Task: estimate the DFT-r2SCAN result for Cu5Co7 (space group P3m1) (fixed Ru5Co7 cell).
Answer: magnetic moment per atom 1.06 μ_B/atom

Q: What does DFT (LDA) give for Pt2Ir3Al5 (space group P4/mmm)?
A: The near-Fermi-level density of states (DOS, window half-width ≈ 0.2 eV) is 0.221 states/eV per atom.

Task: estimate the vdW-DF2 result for BaAl2ZrO6 (space group R-3).
Answer: ΔEf -3.37 eV atom⁻¹

Task: estimate the r²SCAN+rVV10 result for Bi3GaS3Te3 (space group Pm) (under biaxial strain of +1.2% in the (001) plane).
Answer: average volume per atom 30.1 Å3/atom

Q: What does r²SCAN-L give for Ag3In4 (space group R-3m) (remark: doubtful: the k-mesh, or the interpolation on it, may be too coarse)?
A: The near-Fermi-level density of states (DOS, window half-width ≈ 0.2 eV) is 0.350 states/eV per atom.

Task: estimate the BEEF-vdW result for PtCo2 (space group Fd-3m).
Answer: elastic stiffness c44 83.27 GPa, highest spin magnetic moment among all atomic sites 1.837 μB, νH 0.342, longitudinal sound velocity vl (polycrystalline) 4.638 km s⁻¹, shear sound speed (polycrystalline) 2.276 km s⁻¹ and Debye temperature from elastic constants 325.5 K

Q: What does DFT-r2SCAN give for CdZnGeSe4 (space group I-4) (-4.5% biaxial strain in the (001) plane, other dimensions held)?
A: The elastic strain energy is 40.05 meV atom⁻¹ and the half-trace of the in-plane stress tensor (compression negative) is -6.164 GPa.

Q: What does TASK give for HgInGa4Se8 (space group P-42m)?
A: The near-Fermi-level density of states (DOS, window half-width ≈ 0.4 eV) is 0.314 states/eV per atom.

Task: estimate the SevenNet-l3i5 (machine-learned potential) result for SrScNi2Ga2 (space group P-3m1) (fixed SrScPt2Ga2 cell) (remark: doubtful: a control may not isolate what it is meant to, or may not be quite as described).
Answer: elastic stiffness c44 8.16 GPa

Task: estimate the MACE-MPA-0 (machine-learned potential) result for TiSi3TaC5 (space group P3m1).
Answer: ΔEf -0.16 eV atom⁻¹

Task: estimate the DFT-PBEsol result for CoTiO3 (space group Pnma).
Answer: average volume per atom 9.7 Å3/atom
Measurements on CoTiO3 (R-3) find a volume of 10.31 Å³/atom (diffraction).

Q: What does DFT-PBEsol give for Pb2SnTi3O9 (space group P4/mmm) (under 4 GPa)?
A: The average volume per atom is 11.8 Å3/atom.